Within r2SCAN, Al2PSb (space group R3m) ((0001) in-plane biaxial strain of -1.2%) is found to have a lattice constant a of 4.064 Å, a lattice constant c of 20.39 Å, a density of 3.530 g/cm³, a mean distance to the nearest neighbour of 2.442 Å, a shortest distance from Sb to its first shell of neighbours of 2.578 Å and a longest distance from Sb to its first shell of neighbours of 2.660 Å.
Within PBEsol, Fe2MnGd2 (space group Immm) (under an applied pressure of 2.5 GPa) is found to have a lattice constant a of 3.709 Å, a lattice constant b of 5.054 Å, a lattice constant c of 8.862 Å, a density of 9.619 g/cm³, a mean distance to the nearest neighbour of 2.488 Å and a shortest distance from Gd to its first shell of neighbours of 2.840 Å.
SnAgPd2 (space group Fm-3m) was studied in r2SCAN, where its lattice constant a equals 6.450 Å, its density equals 10.88 g/cm³ and its mean distance to the nearest neighbour equals 2.793 Å.
calcium titanate-type magnesium aluminate was studied in HSE06, where its lattice constant a equals 2.772 Å, its lattice constant b equals 9.158 Å, its lattice constant c equals 9.359 Å, its density equals 3.977 g/cm³ and its mean distance to the nearest neighbour equals 1.897 Å. In the lab, it shows a = 2.798, b = 9.253, c = 9.446 Å (single crystal, single-crystal X-ray diffraction, on the paper's own axes). In the lab, MgAl2O4 (spinel, Fd-3m) shows a density of 3.58 g/cm³ (transparent ceramic).
Within r2SCAN, OsRbCsO2F4 (space group Cm) ((001) in-plane biaxial strain of +3%) is found to have a lattice constant a of 10.74 Å, a lattice constant b of 6.443 Å, a density of 5.203 g/cm³, a mean distance to the nearest neighbour of 2.146 Å and a strain normal to the (001) plane of -2.623 %.
BaPtAl2 (space group R-3m) was studied in r2SCAN, where its lattice constant a equals 4.335 Å, its lattice constant c equals 18.36 Å, its density equals 6.440 g/cm³ and its mean distance to the nearest neighbour equals 2.804 Å.
Within r2SCAN, CdZnMg2Se4 (space group Cm) ((010) in-plane biaxial strain of +2%) is found to have a lattice constant a of 14.20 Å, a lattice constant b of 4.115 Å, a lattice constant c of 7.394 Å, a density of 4.234 g/cm³, a mean distance to the nearest neighbour of 2.544 Å and a shortest distance from Se to its first shell of neighbours of 2.484 Å.
Within HSE06, TiCu2Ag2S4 (space group I-42m) is found to have a lattice constant a of 5.591 Å, a lattice constant c of 11.71 Å, a density of 4.709 g/cm³ and a mean distance to the nearest neighbour of 2.360 Å.
tetragonal strontium carbide (space group I4/mmm) ((110) in-plane biaxial strain of -2.4%) was studied in HSE06, where its lattice constant a equals 4.082 Å, its lattice constant c equals 6.631 Å, its density equals 3.358 g/cm³, its mean distance to the nearest neighbour equals 1.729 Å, its shortest distance from C to its first shell of neighbours equals 1.248 Å and its longest distance from C to its first shell of neighbours equals 1.248 Å. In the lab, unstrained SrC2 (C11, I4/mmm) shows a = 4.12, c = 6.69 Å. In the lab, unstrained SrC2 (tetragonal, I4/mmm) shows a density of 3.2 g/cm³.
Sc3LuS4F4 (space group I4mm) ((110) in-plane biaxial strain of +2.25%) was studied in r2SCAN, where its lattice constant a equals 5.071 Å, its lattice constant c equals 13.56 Å, its density equals 4.902 g/cm³, its mean distance to the nearest neighbour equals 2.418 Å, its shortest distance from Sc to its first shell of neighbours equals 2.261 Å and its longest distance from Sc to its first shell of neighbours equals 2.472 Å.
zirconium trisulfide (space group P21/m) ((001) in-plane biaxial strain of -3.6%) was studied in r2SCAN+D3(BJ), where its lattice constant a equals 4.949 Å, its lattice constant b equals 3.502 Å, its lattice constant c equals 9.163 Å, its density equals 3.948 g/cm³, its mean distance to the nearest neighbour equals 2.324 Å and its shortest distance from Zr to its first shell of neighbours equals 2.584 Å. When ZrS3 (P21/m) is measured, a = 5.12, b = 3.62, c = 8.98 Å (powder X-ray diffraction, on the paper's own axes). When unstrained ZrS3 (P21/m) is measured, the density is 3.82 g/cm³.
Within r2SCAN, RuNb2 (space group P-3m1) (under an applied pressure of 4 GPa) is found to have a lattice constant a of 4.502 Å, a lattice constant c of 5.499 Å, a density of 9.872 g/cm³, a mean distance to the nearest neighbour of 2.733 Å, a shortest distance from Nb to its first shell of neighbours of 2.725 Å and a longest distance from Nb to its first shell of neighbours of 2.773 Å.
CaAsPN4 (space group Cc) was studied in r2SCAN, where its lattice constant a equals 7.139 Å, its lattice constant b equals 11.90 Å, its lattice constant c equals 5.368 Å, its density equals 3.794 g/cm³, its mean distance to the nearest neighbour equals 1.776 Å and its β of the conventional cell equals 129.1 °.
Within r2SCAN, CdHgS2 (space group C2) is found to have a lattice constant a of 20.32 Å, a lattice constant b of 4.077 Å, a lattice constant c of 7.045 Å, a density of 6.862 g/cm³, a mean distance to the nearest neighbour of 2.441 Å and a β of the conventional cell of 110.2 °.
KNaTiF6 (space group P312) was studied in r2SCAN, where its lattice constant a equals 5.631 Å, its lattice constant c equals 5.372 Å, its density equals 2.521 g/cm³, its mean distance to the nearest neighbour equals 2.008 Å, its shortest distance from F to its first shell of neighbours equals 1.876 Å and its longest distance from F to its first shell of neighbours equals 1.876 Å.
AuPtCaSr (space group C2) was studied in r2SCAN, where its lattice constant a equals 4.117 Å, its lattice constant b equals 11.11 Å, its lattice constant c equals 4.522 Å, its density equals 8.342 g/cm³, its mean distance to the nearest neighbour equals 2.967 Å and its mean distance from Au to its 9 nearest neighbours equals 3.081 Å.